DFT results

Crystal & Space group & System & measured & Method & Result \\
\hline
Rh-Pt-Sn compound RhPt$_2$Sn & P4/mmm, No. 123 & +2.4% uniaxial strain along [110], other dimensions held & - & HSE06 & density of states within about 0.2 eV of the Fermi energy 0.507 states/eV per atom; mean Fermi velocity ⟨v$_F$⟩ 3.439 10⁵ m/s; strain energy 9.372 meV/atom; uniaxial stress σ (positive in tension) 7.710 GPa \\
Al$_5$N$_2$PAs$_2$ & Cm, No. 8 & - & - & r²SCAN & directionally averaged hole effective mass (harmonic mean) 0.448 mₑ \\
ZrTiPt2Si2 & P-4m2 & -3% biaxial strain in the (001) plane & - & sX-LDA & V/N 16.8 Å^3/atom \\
Cd$_3$Zn$_2$STe$_4$ & Cm, No. 8 & -3.6% biaxial strain in the (010) plane & - & HSE06 & V/N 29.3 Å^3/atom \\
YSc2InN4 & Pmm2 & +2% biaxial strain in the (010) plane & - & revTPSS & theoretical smallest valence-to-conduction band gap at the same k-point 0.634 eV \\
KLaO$_2$ (potassium lanthanum oxide) & R$\bar{3}$m, No. 166 & - & volume 18.49 Å³/atom (diffraction) & PBEsol & V/N 18.2 Å^3/atom \\
Mg$_8$Te$_7$O & P3m1, No. 156 & - & - & r²SCAN & V/N 29.7 Å^3/atom \\
Sc2Au4Cu2B & I4/mmm & - & - & MS1 & density of states within about 0.2 eV of the Fermi energy 0.416 states/eV per atom \\
Ga$_2$AlN$_3$ (gallium aluminum nitride) & P3m1, No. 156 & +3% uniaxial strain along [0001] & - & PET-MAD-S 1.6+D3(BJ) (machine-learned potential) & V/N 11.2 Å^3/atom \\
Cd3Zn3SeTe5 & P3m1 & +1% uniaxial strain along [0001] & - & PBEsol & strain energy 0.668 meV/atom; uniaxial stress σ (positive in tension) 0.717 GPa \\
rock salt indium(III) nitride & - & - & - & PET-OMat-S (machine-learned potential) & ω$_{max}$(Γ) of the simulation cell 453.2 cm-1 \\
W$_2$GaC (tungsten gallium carbide) & P6$_3$/mmc, No. 194 & at 3 GPa & - & MACE-MPA-0 (machine-learned potential) & V/N 12.9 Å^3/atom \\
Mg-Al-In compound Mg$_2$Al$_5$In & C222, No. 21 & - & - & r²SCAN & V/N 18.4 Å^3/atom \\
TiTaSi$_2$ (titanium tantalum silicide) & Pmc2$_1$, No. 26 & - & - & PBEsol & lowest Γ-point phonon frequency excluding acoustic modes (imaginary reported as negative) 120.0 cm-1; λ$_e$-ph 0.434; electronic mean free path ℓ at room temperature 4.989 nm \\
Mn$_2$PdGe (manganese palladium germanide) & P4/mmm, No. 123 & - & - & PBEsol & V/N 13.2 Å^3/atom \\
Ba$_2$HfTiRh$_2$As$_4$ & C222, No. 21 & on the lattice of Ba2HfTiRh2P4 & - & HISS+SOC & theoretical E$_{gap}$ 0.00 eV \\